CuPt-type In0.5Al0.5P
functional: vdW-DF-C09
theoretical smallest direct gap: 1.708 eV
measured: In0.5Al0.5P (alloy, F-43m): smallest direct gap = 2.61 eV (film, 6e+17 carriers per cm³, p-type cladding layer in laser structure, photoreflectance)

Sr2RuZrO6 (space group P4/mmm), at 8 GPa
functional: r2SCAN meta-GGA
net moment: 0.20 μB per atom

tetragonal MgEu2Ru2 (space group P4/mbm, #127)
functional: PBE+U
energy of formation: 0.26 eV per atom

rhombohedral ScGaMgO4 (space group R3m, #160)
functional: DFT (PBEsol)
static permittivity: 15.1

orthorhombic TiNiSi4 (space group F222, #22), under an applied pressure of 5 GPa
functional: DFT (PBEsol)
volume: 12.6 Å³ per atom

hexagonal Li6CSe (space group P-6m2, #187), under an applied pressure of 12 GPa
functional: DFT (PBEsol)
remark: doubtful
volume: 10.5 Å³ per atom

B2 ScAl, under biaxial strain of -1.2% in the (001) plane
functional: r2SCAN meta-GGA
density of states within about 0.2 eV of the Fermi level: 0.379 states/eV per atom
mean Fermi velocity: 4.954 10⁵ m/s
energy relative to the unstrained cell: 1.158 meV/atom
mean in-plane stress, positive in tension: -0.776 GPa

orthorhombic ZrSiO4 (space group Cmmm, #65), under an applied pressure of 5 GPa
functional: PET-OMAD-S+D3(BJ) (machine-learned potential)
volume: 9.9 Å³ per atom
measured: ZrSiO4 (I41/amd) at ambient pressure: volume = 10.88 Å³/atom (diffraction)

MoSSe, nanosheet, ε_biax = +1% in plane
functional: GFN1-xTB (tight binding)
theoretical smallest direct gap: 1.258 eV

Ca3SiS (space group Imma)
functional: r2SCAN meta-GGA
density: 2.113 g/cm³
mean distance to the nearest neighbour: 2.773 Å
lattice constant a: 7.269 Å
lattice constant b: 10.74 Å
lattice constant c: 7.261 Å
mean distance from the S site to its 6 nearest neighbours: 2.747 Å

Si8C3Ge5 (space group Cm)
functional: MS2
remark: doubtful: it includes the strain energy of another functional's geometry
energy of formation: 0.35 eV per atom

monoclinic ordered Sn0.5Ge0.5S0.25Se0.75 (space group Pm, #6)
functional: rev-vdW-DF2
remark: doubtful: the k-points may have missed a band edge, or a crossing of bands
mean electron mass: 0.24 electron masses

CaGeO3 perovskite (space group Pnma, #62)
functional: MACE-MPA-0 (machine-learned potential)
volume: 10.8 Å³ per atom
measured: volume = 10.32 Å³/atom (diffraction)

cubic BiSb (space group F-43m, #216)
functional: PET-OMat-S (machine-learned potential)
volume: 45.6 Å³ per atom

tetragonal Sr2TiRuO6 (space group I4/m, #87)
functional: DFT (PBEsol)
density of states at the Fermi level: 0.231 states/eV per atom
spin polarisation near the Fermi level: -94.16 %
largest spin moment on one atom: 1.373 μB

Ta2W2S5Se3 (space group Cm)
functional: RPBE
density of states within about 0.4 eV of the Fermi level: 0.405 states/eV per atom